Within LDA (VWN), C15 HfFe2 is found to have a magnetic moment of 1.02 μB/atom. As measured, it has a net moment of 1.12 μB/atom (at 4.2 K).

Within LDA, a two-dimensional structure of ZrAsBr (two monolayers in the same orientation, arsenic above bromine) (remark: doubtful) is found to have an electron affinity of 3.90 eV.

Within LDA, tetragonal Zn2GeS4 in I-42m, no. 121 is found to have a volume of 19.8 Å³/atom.

Within LDA, a two-dimensional structure of SnSeTe (bilayer, one layer rotated by 180°, Te directly above Te) is found to have a density of states within about 0.2 eV of the Fermi level of 0.333 states/eV per atom.

Within PET-MAD-S 1.6 (machine-learned potential), monoclinic Hf3ZrSiCN2 in Pm, no. 6 (1:1 superlattice) is found to have a shear modulus (Hill average) of 113.9 GPa, a Young's modulus (Hill average) of 286.2 GPa, a highest zone-centre vibration of the computed cell of 552.4 cm⁻¹, a Poisson's ratio (Hill average) of 0.256, a longitudinal speed of sound in a polycrystal of 5.761 km/s and a transverse speed of sound in a polycrystal of 3.299 km/s.

trigonal ZrSnS2TeSe in P3m1, no. 156 (1:1 superlattice) was studied in PBE+D3(BJ), where its formation energy equals -0.86 eV/atom.

Within revPBE, monoclinic ordered In0.5Ga0.5AlO3 in Cm, no. 8 (1:1 superlattice) is found to have an electron effective mass of 0.28 m_e.

orthorhombic LiLaCdSbAs in Pmmm, no. 47 (1:1 superlattice) was studied in PET-OMAD-S (machine-learned potential), where its volume equals 23.3 Å³/atom.

orthorhombic NbVO4 in Pmn21, no. 31 (2:2 superlattice) was studied in PBEsol, where its density of states within about 0.4 eV of the Fermi level equals 0.459 states/eV per atom, its spin polarisation near the Fermi level equals 62.02 % and its largest spin moment on one atom equals 1.589 μB.

Within PBE, Sc2TaNbO8 in Cmmm (1 + 1 superlattice) is found to have a volume of 12.2 Å³/atom.

Within LDA, orthorhombic WSiGe in Cmme, no. 67 (2:2 superlattice) is found to have a theoretical band gap of 0.00 eV.

Within r2SCAN, trigonal HfMoN2 in P-3m1, no. 164 is found to have a theoretical band gap of 0.00 eV.

Within LDA (VWN), a two-dimensional structure of TaSe2 (bilayer, one layer rotated by 180°, Se directly above Se) is found to have a density of states within about 0.2 eV of the Fermi level of 0.820 states/eV per atom.

hexagonal NbWS4 in P-6m2, no. 187 was studied in PBE+D3(BJ) (remark: doubtful), where its density of states within about 0.4 eV of the Fermi level equals 0.360 states/eV per atom.

ferroelectric LiNbO3 was studied in HSE06@PBE, where its theoretical band gap equals 5.45 eV. In experiments on it, the optical gap is 3.83 eV (optical absorption).

Within PBEsol, tetragonal Ba2F2IBr in P4mm, no. 99 (1:1 superlattice) is found to have a theoretical band gap of 4.26 eV.

orthorhombic AsSI in Pnma, no. 62 was studied in rev-vdW-DF2, where its electron effective mass equals 0.24 m_e.

Within r2SCAN, orthorhombic PdNiGeSi in Pmm2, no. 25 is found to have a theoretical band gap of 0.00 eV.

trigonal NbWMo2C2Si2 in P3m1, no. 156 (1:1 superlattice) was studied in LDA, where its theoretical band gap equals 0.00 eV.

Within optB88-vdW, orthorhombic PtGe is found to have a volume of 17.3 Å³/atom. In the lab, it shows a volume of 16.14 Å³/atom (diffraction).

monoclinic ordered Ga0.5Al0.5As0.5P0.5 in Pc, no. 7 (2:2 superlattice) was studied in PBE, where its hole mass (harmonic mean over directions) equals 0.256 m_e.

Within Stillinger-Weber (force field), monoclinic ordered ZnSe0.5Te0.25S0.25 in Pm, no. 6 (1:1 superlattice) is found to have a bulk modulus of 79 GPa.

Within PW91, a two-dimensional structure of WSeTe (180°-twisted bilayer, Te-on-Se stacking) (remark: doubtful) is found to have an ionization potential of 5.23 eV.

monoclinic MoReS2TeSe in Pm, no. 6 (2:2 superlattice) was studied in PBE+D3(BJ), where its formation energy equals -0.45 eV/atom.